First-principles data

According to PBEsol, Ni2MnSb (Pm-3m) has a cell volume per atom of 13.8 Å³/atom. Experiment gives Ni2MnSb (Fm-3m) a volume of 13.50 Å³/atom (diffraction).
According to HSE03, a two-dimensional crystal of ordered PtS₀.₅Se₁.₅ (on the lattice of Ge2SSe3) (remark: doubtful) has an ionization energy of 6.12 eV.
According to r²SCAN, InMnTa₂ (No. 123) has a density ρ of 13.01 g/cc, a mean NN distance of 2.692 Å, a lattice constant a of 2.951 Å, a lattice parameter c of 7.797 Å and an average Ta-site bond length (13 nearest neighbors) of 2.914 Å.
At the HSE06 level, VNa₃Te₄ (No. 217) shows a Poisson's ratio from the Hill-averaged bulk and shear moduli of 0.412, a vL (polycrystal) of 2.323 km s⁻¹, a polycrystalline transverse sound velocity of 0.897 km s⁻¹ and an elastic Debye temperature θD of 96.50 K.
At the r²SCAN level, Ni₃Nb₂ (No. 139) shows a density of states N(E) averaged over approximately EF ± 0.2 eV of 1.173 states/eV per atom.
According to r²SCAN, Ga₂SSe₂ (No. 12) has a density ρ of 4.947 g/cc, a mean NN distance of 2.430 Å, a lattice constant a of 6.282 Å, a cell length b of 11.72 Å, a lattice parameter c of 6.305 Å and a β (conventional cell) of 107.7 deg.
According to PBEsol, NiVSc₂O₆ (No. 14) (remark: doubtful: two programs disagree under PBEsol) has a maximum site-projected spin moment of 1.299 μ_B.
According to PBEsol+DMFT, Ru₅Fe₃ (No. 10) has a calculated bandgap energy of 0.00 eV.
According to MS2, CuSrSF (No. 129) (-3.6% uniaxial strain along [001]) has a me* of 0.36 m0.
At the r²SCAN-L level, Lu4CO3 (Cmmm) shows a density of states N(E) averaged over approximately EF ± 0.2 eV of 0.263 states/eV per atom.
According to PET-OMAD-S (machine-learned potential), ordered Cs₀.₅K₂.₅As (No. 156) (on the lattice of CsK5P2) has a bulk elastic modulus of 17 GPa.
According to PET-MAD-S 1.6 (machine-learned potential), Lu₆O₃N₂ (No. 12) (-1.5% biaxial strain in the (100) plane) has an E_strain of 6.177 meV/atom and a mean biaxial stress (tension positive) of -4.650 GPa.
According to r²SCAN+D3(BJ), C₉H₄Cl₃IO (No. 2) (at 6 GPa) has a distance from chlorine to the furthest atom in its first coordination sphere of 1.718 Å and a (V − V0)/V0 of -21.43 %.
According to MACE-MPA-0 (machine-learned potential), Pt₂BaSi (No. 194) has an enthalpy of formation of -0.77 eV/atom.
At the HSE06 level, BiZnBaSb (No. 139) shows a calculated bandgap energy of 0.00 eV.
At the MACE-MPA-0 (machine-learned potential) level, Ag₂BaSiS₃Se (No. 1) shows a Hill-averaged shear modulus GH of 15.82 GPa, a Hill Young's modulus EH of 41.48 GPa, a Poisson's ratio from the Hill-averaged bulk and shear moduli of 0.311, a vL (polycrystal) of 3.491 km s⁻¹, a polycrystalline transverse sound velocity of 1.827 km s⁻¹ and an elastic Debye temperature θD of 209.8 K.